compound & space group & theory & result & experiment \\
\hline
TiC & Pm-3m & PBE & volume 10.0 Å³ per atom & TiC (Fm-3m): volume 10.13 Å³/atom (diffraction) \\
MoBrCl3 & #71 & HSEsol & calculated band gap 1.14 eV & - \\